Computed values

As measured, CsAgCdS2 (alloy, I4/mmm) has a band gap of 2.42 eV (diffuse reflectance). At the HSE06 level, CsAgCdS2 (P2/c) shows a calculated band gap of 3.0 eV.